Zr3Pd2In in #123; r2SCAN+rVV10; V/N 19.5 Å3/atom
Pd3Te2 (110) surface in #63, 14.8 Å film; r2SCAN+SOC (remark: doubtful: it includes the strain energy of another functional's geometry); surface energy per unit area 0.70 J/m^2
Ti2FeIn (110) surface in #123, 8.2 Å film; r2SCAN meta-GGA; mean nearest-neighbour distance 2.576 angstrom; slab thickness d between the centres of the outermost atoms 6.721 angstrom; minimum distance between any two atoms 2.359 angstrom
CoPtNi2 (100) surface in #119, 3.6 Å film; PBEsol+SOC; density of states within about 0.2 eV of the Fermi energy 1.601 states/eV per atom; largest atomic spin magnetic moment 1.995 μB; maximum absolute site-resolved orbital moment m_orb 0.105 μB
Mg3ZnSe4 in #121; HSE06 hybrid DFT; E_form -1.27 eV per atom
Ti2Cr2Al7Ga5 in #121; r2SCAN meta-GGA; density of states within about 0.4 eV of the Fermi energy 0.323 states/eV per atom; degree of spin polarisation around EF -18.54 %; largest atomic spin magnetic moment 2.807 μB
V3Cr in C2/m; HSE06 hybrid DFT (remark: doubtful: this method may have relaxed the cell to another structure than the given one); density of states within about 0.4 eV of the Fermi energy 0.711 states/eV per atom
CoNiAl6 (11-20) surface in #160, 5.5 Å film; r2SCAN meta-GGA; magnetic moment per atom 0.27 μB per atom
L12 Fe3Ga in Pm-3m; HSE03; V/N 13.0 Å3/atom; vs experiment: volume = 12.45 Å³/atom (diffraction)
Fe5Al3 in #229, Si-for-Al substitution, 1 in 12; DFT (PBEsol); lattice parameter a 5.617 angstrom; average nearest-neighbor distance at the 8-coordinate dopant site 2.385 angstrom; lattice volume change on a per-atom basis -0.758 %
Ti4InGa (110) surface in #12, 11.4 Å film; r2SCAN meta-GGA; density of states within about 0.2 eV of the Fermi energy 0.965 states/eV per atom
TiMoC (11-20) surface in #160, 7.5 Å film; HSE06 hybrid DFT (remark: doubtful: it includes the strain energy of another functional's geometry); surface energy per unit area 3.23 J/m^2
Ti3MnRh2 in #123, neutral Mn vacancy defect, 24-atom cell; DFT (PBEsol); density of states within about 0.4 eV of the Fermi energy 0.789 states/eV per atom
NiPd7Cu4Sn4 in #215; SCAN+rVV10 (remark: doubtful: it includes the strain energy of another functional's geometry); E_form -0.34 eV per atom
WMoVSe6, neutral Se vacancy defect (next to 1 V and 2 W) in a sheet, 27-atom cell; BEEF-vdW; cell spin magnetic moment 3 μB; largest atomic spin magnetic moment 1.179 μB
Al2B2P3As (11-20) surface in #156, 5.3 Å film; HSE06 hybrid DFT; calculated bandgap 0.63 eV
TaNbW2 in F-43m; r2SCAN meta-GGA; density of states within about 0.4 eV of the Fermi energy 0.711 states/eV per atom
KNaCd2Sb2 (11-20) surface in #164, 4.8 Å film; PBEsol+D3; electron affinity χ 2.95 eV
Pd3In2S2 in R-3m, neutral In vacancy (6-fold site), 28-atom cell, from the pure elements; MS-B86bl (remark: doubtful: it includes the strain energy of another functional's geometry); defect formation enthalpy ΔHf 1.32 eV
GdCoC2 in #9; HSE06 hybrid DFT; largest atomic spin magnetic moment 7.055 μB
PdCuAl2 in #123, neutral Cu vacancy defect, 32-atom cell, from the pure elements; DFT (PBEsol); defect formation enthalpy ΔHf 0.51 eV
Fe3Al2Si3 in #2; DSH; calculated largest energy gap near the Fermi level 0.978 eV; calculated E_LUMO − E_HOMO 0.978 eV; vs experiment: band gap = 0.18 eV (polycrystal, Arrhenius plot of resistivity)
In2GaAl2As5 in I-4m2, Hg substituting for Al, 1 in 6; r2SCAN meta-GGA; calculated largest energy gap near the Fermi level 0.795 eV; calculated E_LUMO − E_HOMO 0.000 eV
rock-salt TiC in Fm-3m, S substituting for C, 1 in 27; r2SCAN+D3(BJ)-ATM; substitutional energy -0.57 eV
MgTa3Fe8 in #8, neutral Fe vacancy defect (site 2 of 4), 36-atom cell; DFT (PBEsol) (remark: doubtful: it relaxed to a cell whose proportions differ from the given one's by over 8%); density of states within about 0.4 eV of the Fermi energy 0.974 states/eV per atom; degree of spin polarisation around EF -6.41 %; cell spin magnetic moment 30.16 μB; largest atomic spin magnetic moment 1.645 μB
Cr2Co5Ni in #139; r2SCAN meta-GGA (remark: doubtful: the cells may be in different spin or electronic states, so their differences needn't come from the stated change); magnetic moment per atom 1.70 μB per atom
V3Sn in P4/mmm, neutral V-on-Sn antisite, 32-atom cell, V-rich; HSE06 hybrid DFT (remark: doubtful: it includes the strain energy of another functional's geometry); defect formation enthalpy ΔHf 0.21 eV
BaAl2Po4 in I422; r2SCAN meta-GGA; direction-averaged hole mass mh (harmonic mean) 0.263 m_0; G_Hill 13.46 GPa; Hill-averaged Young's modulus 33.71 GPa; elastic stiffness coefficient c11 31.91 GPa; elastic stiffness coefficient c12 16.17 GPa; elastic stiffness coefficient c13 14.49 GPa
CuBiO3 (001) surface in #14, 8.4 Å film; DFT (PBEsol); surface energy per unit area 0.36 J/m^2
Mg2RuFeO6 in #146; AM05+U (remark: doubtful: the moment doesn't fit the electron count, so bands are partly filled on this k-mesh); calculated E_LUMO − E_HOMO 0.000 eV
Fe3Co7 in P-6m2; HSEsol; density of states within about 0.4 eV of the Fermi energy 0.446 states/eV per atom; degree of spin polarisation around EF -50.65 %; largest atomic spin magnetic moment 3.171 μB
CaIrB (100) surface in #12, 10.4 Å film; r2SCAN+SOC (remark: doubtful: it includes the strain energy of another functional's geometry); surface energy per unit area 1.91 J/m^2